DFT results

Within DFT (r2SCAN), the Ti-Fe-Ga compound Ti₃Fe₂Ga₃ in P6̄2m is found to have a ρ of 6.786 g/cm^3, a mean NN distance of 2.528 Å, a cell length a of 6.638 Å, a unit-cell parameter c of 2.979 Å and an average distance d_avg from Fe to the 11 nearest atoms of 2.605 Å.

the lead strontium tantalum oxide Pb₃SrTa₂O₉ in P6₃/m was studied in hybrid DFT (HSE06), where its ρ equals 8.393 g/cm^3, its mean NN distance equals 2.103 Å, its cell length a equals 5.931 Å, its unit-cell parameter c equals 15.78 Å and its average distance d_avg from Pb to the 6 nearest atoms equals 2.644 Å.

the barium copper phosphide BaCuP in I4₁md was studied in DFT (PBEsol), where its ρ equals 5.792 g/cm^3, its mean NN distance equals 2.660 Å, its cell length a equals 4.307 Å, its unit-cell parameter c equals 14.33 Å and its mean Cu-site bond distance (CN = 3) equals 2.438 Å.

Within DFT (r2SCAN), the Ru-Sn compound RuSn₂ in I4/mcm is found to have a ρ of 9.574 g/cm^3, a mean NN distance of 2.789 Å, a cell length a of 6.380 Å, a unit-cell parameter c of 5.770 Å and a mean Ru-site bond distance (CN = 10) of 2.808 Å. In the lab, RuSn2 (I4/mcm) shows a = 6.389, c = 5.693 Å (diffraction).

Within DFT (r2SCAN), Ti3NbAl4 in Pm is found to have a ρ of 4.409 g/cm^3, a mean NN distance of 2.722 Å, a cell length a of 5.211 Å, a b of 4.559 Å, a unit-cell parameter c of 5.460 Å and a lattice angle β of the conventional cell of 90.17 degrees.

Within DFT (r2SCAN), the barium bismuth oxide Ba₃Bi₂O₈ in R3̄m is found to have a ρ of 6.586 g/cm^3, a mean NN distance of 2.131 Å, a cell length a of 6.214 Å, a unit-cell parameter c of 21.66 Å and a mean Bi-site bond distance (CN = 4) of 1.993 Å.

AgAsSe in P-3m1 was studied in DFT (r2SCAN), where its ρ equals 5.622 g/cm^3, its mean NN distance equals 2.480 Å, its cell length a equals 4.110 Å, its unit-cell parameter c equals 10.57 Å and its mean Ag-site bond distance (CN = 4) equals 2.575 Å.

GaTlCl₅F in P1 was studied in DFT (r2SCAN), where its ρ equals 4.358 g/cm^3, its mean NN distance equals 2.259 Å, its cell length a equals 6.011 Å, its b equals 6.101 Å, its unit-cell parameter c equals 6.481 Å and its ⟨dNN⟩ for F equals 1.870 Å.

Within DFT (r2SCAN), Cr3Si-type Nb₃Sb (biaxial ε∥ = +2.4%, (110) plane) is found to have a ρ of 8.788 g/cm^3, a mean NN distance of 2.726 Å, a minimum first-shell coordination distance d_min of Nb of 2.631 Å, a longest Nb–neighbour distance in the first coordination sphere of 3.319 Å and a perpendicular strain ε⊥ along the (110) normal of -1.984 %. In experiments on unstrained Nb3Sb (β-W, Pm-3n), the density is 8.83 g/cm³.

Ti3Si3Mo2Ru4 in I4/mmm was studied in DFT (r2SCAN), where its ρ equals 8.295 g/cm^3, its mean NN distance equals 2.595 Å, its cell length a equals 4.216 Å, its unit-cell parameter c equals 18.56 Å, its average distance d_avg from Ti to the 8 nearest atoms equals 2.616 Å and its average distance d_avg from Si to the 8 nearest atoms equals 2.615 Å.

Within HSE06+D3, the lithium titanium iodide Li₂TiI₆ in R3̄ is found to have a ρ of 4.588 g/cm^3, a mean NN distance of 2.784 Å, a cell length a of 7.102 Å, a unit-cell parameter c of 20.47 Å and a mean Ti-site bond distance (CN = 6) of 2.744 Å.

Within DFT (r2SCAN), La₂SbSe in P4/mmm is found to have a ρ of 6.202 g/cm^3, a mean NN distance of 3.171 Å, a cell length a of 4.495 Å, a unit-cell parameter c of 6.341 Å and a mean Sb-site bond distance (CN = 6) of 3.176 Å.

Within DFT (r2SCAN), Nb₆C₂N in P312 is found to have a ρ of 7.937 g/cm^3, a mean NN distance of 2.173 Å, a cell length a of 5.387 Å, a unit-cell parameter c of 4.958 Å, an average distance d_avg from N to the 6 nearest atoms of 2.168 Å and an average distance d_avg from C to the 6 nearest atoms of 2.189 Å.

Within DFT (r2SCAN), Heusler SnPd₂Y is found to have a ρ of 9.075 g/cm^3, a mean NN distance of 2.923 Å, a cell length a of 6.752 Å and a mean Y-site bond distance (CN = 8) of 2.923 Å. In experiments on SnPd2Y (Fm-3m), a = 6.716 Å (polycrystal, powder X-ray diffraction).

ordered CaCd₀.₅Zn₀.₅O₂ in I4̄2m was studied in DFT (PBEsol), where its ρ equals 4.414 g/cm^3, its mean NN distance equals 2.074 Å, its cell length a equals 5.214 Å, its unit-cell parameter c equals 8.910 Å and its mean Ca-site bond distance (CN = 4) equals 2.215 Å.

La6Zn4AlSi in I4/mmm was studied in DFT (r2SCAN), where its ρ equals 6.006 g/cm^3, its mean NN distance equals 3.227 Å, its cell length a equals 5.244 Å, its unit-cell parameter c equals 23.13 Å and its mean Si-site bond distance (CN = 8) equals 3.253 Å.

MoSeTe in P3̄m1 was studied in rVV10, where its ρ equals 7.024 g/cm^3, its mean NN distance equals 2.650 Å, its cell length a equals 3.459 Å, its unit-cell parameter c equals 13.80 Å and its mean Mo-site bond distance (CN = 6) equals 2.687 Å.

Within DFT (r2SCAN), NbZr4TiN6 in P4mm is found to have a ρ of 7.114 g/cm^3, a mean NN distance of 2.192 Å, a cell length a of 3.189 Å, a unit-cell parameter c of 13.53 Å and a mean Nb-site bond distance (CN = 6) of 2.243 Å.

Within DFT (r2SCAN), the barium cobalt iridium arsenide BaCoIrAs₂ in F222 is found to have a ρ of 8.741 g/cm^3, a mean NN distance of 2.595 Å, an average distance d_avg from Ir to the 4 nearest atoms of 2.397 Å and an average distance d_avg from Co to the 4 nearest atoms of 2.397 Å.

Within DFT (r2SCAN), Ga₇P₂Bi₄Sb in R3m is found to have a ρ of 6.385 g/cm^3, a mean NN distance of 2.572 Å, a cell length a of 4.291 Å, a unit-cell parameter c of 73.77 Å and a mean Bi-site bond distance (CN = 4) of 2.694 Å.

Within DFT (r2SCAN), the Ti-V-Sn compound TiV₂Sn in Ama2 is found to have a ρ of 6.993 g/cm^3, a mean NN distance of 2.580 Å, a cell length a of 5.038 Å, a b of 6.944 Å, a unit-cell parameter c of 7.288 Å and a mean V-site bond distance (CN = 14) of 2.925 Å.

Si2SO3 in C2 was studied in DFT (r2SCAN), where its ρ equals 2.271 g/cm^3, its mean NN distance equals 1.698 Å, its cell length a equals 8.854 Å, its b equals 4.845 Å, its unit-cell parameter c equals 5.356 Å and its lattice angle β of the conventional cell equals 119.9 degrees.

iridium monoboride (IrB) in I4₁md was studied in DFT (r2SCAN), where its ρ equals 15.91 g/cm^3, its mean NN distance equals 2.211 Å, its cell length a equals 2.838 Å, its unit-cell parameter c equals 10.52 Å and its mean Ir-site bond distance (CN = 6) equals 2.213 Å.

the magnesium cadmium mercury sulfide MgCd₃Hg₂S₆ in P3m1 was studied in hybrid DFT (HSE06), where its ρ equals 5.246 g/cm^3, its mean NN distance equals 2.527 Å, its cell length a equals 4.155 Å, its unit-cell parameter c equals 20.22 Å and its mean S-site bond distance (CN = 4) equals 2.539 Å.

Within DFT (r2SCAN), WSi₂C₃ in P6₃mc is found to have a ρ of 6.831 g/cm^3, a mean NN distance of 1.910 Å, a cell length a of 3.092 Å, a unit-cell parameter c of 16.21 Å and a mean W-site bond distance (CN = 4) of 2.049 Å.

Within DFT (r2SCAN), wolfram (W) in P6/mmm is found to have a ρ of 18.74 g/cm^3, a mean NN distance of 2.590 Å, a cell length a of 4.668 Å, a unit-cell parameter c of 2.590 Å and an average W-site bond length (first coordination sphere) of 2.816 Å. In experiments on W (bcc, Im-3m), the density is 19.3 g/cm³ (wire).

Within DFT (r2SCAN), the yttrium zirconium tin carbide YZrSnC in P6₃mc is found to have a ρ of 6.463 g/cm^3, a mean NN distance of 2.561 Å, a cell length a of 3.481 Å, a unit-cell parameter c of 15.22 Å and a mean Y-site bond distance (CN = 3) of 2.480 Å.

the Ti-Ta-V-Mn compound Ti₂TaVMn in Fmm2 was studied in DFT (PBEsol), where its ρ equals 8.762 g/cm^3, its mean NN distance equals 2.592 Å, its average distance d_avg from V to the 14 nearest atoms equals 2.855 Å and its average distance d_avg from Ta to the 14 nearest atoms equals 2.888 Å.

Within DFT (r2SCAN), LuSbS₄ in C2/c is found to have a ρ of 5.249 g/cm^3, a mean NN distance of 2.445 Å, a cell length a of 8.771 Å, a b of 13.97 Å, a unit-cell parameter c of 6.203 Å and a lattice angle β of the conventional cell of 135.0 degrees.

the Ag-Pt-Cu-Al compound AgPtCuAl in Pmmm was studied in DFT (r2SCAN), where its ρ equals 11.35 g/cm^3, its mean NN distance equals 2.642 Å, its average distance d_avg from Pt to the 12 nearest atoms equals 2.738 Å and its average distance d_avg from Ag to the 12 nearest atoms equals 2.738 Å.

Within DFT (r2SCAN), the Y-Hf-Ir-Al compound YHfIr₂Al in I4̄m2 is found to have a ρ of 11.45 g/cm^3, a mean NN distance of 2.722 Å, a cell length a of 4.109 Å, a unit-cell parameter c of 11.66 Å and a mean Hf-site bond distance (CN = 8) of 2.759 Å.

the Hf-Nb-Mo compound HfNb₂Mo₃ in Cmmm was studied in DFT (r2SCAN), where its ρ equals 10.54 g/cm^3, its mean NN distance equals 2.766 Å, its cell length a equals 4.631 Å, its b equals 13.70 Å, its unit-cell parameter c equals 3.238 Å and its mean Hf-site bond distance (CN = 8) equals 2.842 Å.